Simulation summary

Task: estimate the r²SCAN result for PtIn3 (Cmcm).
Answer: E_f -0.41 eV atom⁻¹

Q: What does r²SCAN give for tetragonal KSc₂ThTe₂ (001) (P4/mmm) (another cut of the same face)?
A: The E_surf is 0.46 J/m^2.

Task: estimate the r²SCAN result for the (11-21) surface of MnFeGe (P-62m).
Answer: E_surf 1.38 J/m^2

Q: What does HSEsol give for triclinic Sr₇Sn₂₃Sb₂O₃₂ (P1)?
A: The theoretical electronic band gap is 0.86 eV.

Q: What does RPBE give for rhombohedral Sc₃Ti₄MoN₈ (011̄2) (R3̄m)?
A: The CO adsorption energy using the revised PBE functional of Hammer, Hansen and Nørskov is -1.36 eV.

Task: estimate the G0W0 from r2SCAN result for tetragonal Li₂Zn₃Sn₂S₈ (P4̄) (start: r²SCAN).
Answer: lowest direct QP gap from one-shot GW starting from r2SCAN 3.26 eV and smallest vertical gap minus band gap by single-shot GW on r2SCAN orbitals 0.00 eV

In the lab, MgAl2O4 (Fd-3m) shows a volume of 9.87 Å³/atom (diffraction).
Task: estimate the r2SCAN+rVV10 result for MgAl2O4 spinel (Fd-3m).
Answer: V/N 9.4 Å³/atom

Task: estimate the r2SCAN+rVV10 result for monoclinic Rb₃Zr₂I₆Br (C2/c).
Answer: elastic shear modulus 9 GPa and elastic modulus 23 GPa

Q: What does a learned potential, on a structure that the potential relaxed and DFT didn't give for cubic RbTcO₃ (Pm3̄m)?
A: The volume of the MLFF-optimized structure without DFT optimization is 11.96 Å³/atom, the MLIP formation energy (MLIP-relaxed structure, no DFT relaxation) is -1.610 eV atom⁻¹ and the energy relative to competing phases from a machine-learning potential, on a geometry optimized with the potential but not with DFT is 79 meV atom⁻¹.

Q: What does r2SCAN+U give for monoclinic FeCr(PO₄)₂ (C2/m)?
A: The E_f is -2.33 eV atom⁻¹.

Task: estimate the PBEsol result for tetragonal NaHf₂Ta₂Al₁₃Si (P4/nmm).
Answer: density 5.86 g cm⁻³, formation energy with respect to competing phases 13 meV atom⁻¹ and density of states at the Fermi energy 0.20 per eV per atom

Q: What does r²SCAN give for trigonal MgB₁₀N₁₀ (P3m1)?
A: The V/N is 6.2 Å³/atom.

Q: What does r2SCAN+rVV10 give for rhombohedral Na₆Bi₂O (R3̄)?
A: The magnetic moment per atom is 0.00 Bohr magnetons per atom.

Task: estimate the r2SCAN+rVV10 result for rhombohedral Zn₂ScTe₄ (R3̄m).
Answer: density 5.52 g cm⁻³, formation energy with respect to competing phases 117 meV atom⁻¹, E_coh per atom 3.20 eV atom⁻¹ and density of states at the Fermi energy 0.47 per eV per atom

Task: estimate the r²SCAN result for hexagonal Ta₃IrAl₂ (224̄1) (P6/mmm).
Answer: electron work function 4.19 eV

Q: What does r²SCAN give for trigonal TlNiTi₂S₆ (P3̄1m)?
A: The V/N is 23.9 Å³/atom.

Task: estimate the r²SCAN result for tetragonal Ba₆In₂O₉ (I4/m).
Answer: magnetic moment per atom 0.00 Bohr magnetons per atom

Q: What does r2SCAN+rVV10 give for rhombohedral NaIrS₂ (0001) (R3̄m)?
A: The VBM depth below vacuum is 2.01 eV.

Q: What does r²SCAN give for orthorhombic OsAsP (P2₁2₁2₁)?
A: The magnetic moment per atom is 0.00 Bohr magnetons per atom.

Q: What does r²SCAN give for the (100) surface of TlInCl2 (P213) (remark: perhaps lowered by a distortion)?
A: The E_surf is 0.16 J/m^2.

Q: What does PBE0 give for LiLa2LuSi2O8F2 (P21)?
A: The density is 5.52 g cm⁻³ and the formation energy with respect to competing phases is 43 meV atom⁻¹.

Q: What does r²SCAN give for orthorhombic Ca₇Ag₂₄AuF₄₈ (Cmm2)?
A: The E_f is -1.95 eV atom⁻¹.

Q: What does HSEsol give for W8Sb16O47S (P1)?
A: The E_f is -1.68 eV atom⁻¹.

Task: estimate the r²SCAN result for triclinic Pt₁₀As₃Te₁₇ (P1).
Answer: bulk modulus B_0 43 GPa

Q: What does r2SCAN+rVV10 give for monoclinic Rb₂Ge₂SiO₇ (Cc)?
A: The bulk modulus B_0 is 55 GPa.

Task: estimate the r2SCAN+rVV10 result for hexagonal YSc₂In₃Se₆ (P6₃/mcm).
Answer: magnetic moment per atom 0.00 Bohr magnetons per atom

Q: What does r²SCAN give for cubic TaCo₆Be (Fm3̄m)?
A: The bulk modulus B_0 is 206 GPa.

Task: estimate the r²SCAN result for monoclinic Fe₃Te₄ (C2/m).
Answer: density 6.41 g cm⁻³, formation energy with respect to competing phases 46 meV atom⁻¹, E_coh per atom 3.36 eV atom⁻¹ and density of states at the Fermi energy 0.43 per eV per atom

Q: What does G0W0 with spin-orbit coupling give for rhombohedral selenium trioxide (R3̄)?
A: The theoretical electronic band gap is 5.03 eV.

Q: What does r2SCAN+rVV10 give for triclinic Ta₈Mo₄AsSe₂₃ (P1)?
A: The bulk modulus B_0 is 48 GPa.

Q: What does r2SCAN+rVV10 give for the (110) surface of half-Heusler LiMgSb (F-43m)?
A: The E_surf is 0.26 J/m^2.

Task: estimate the r²SCAN result for tetragonal Li₂Cd₂₉Sn₂Te₃₂ (P4̄m2).
Answer: V/N 35.3 Å³/atom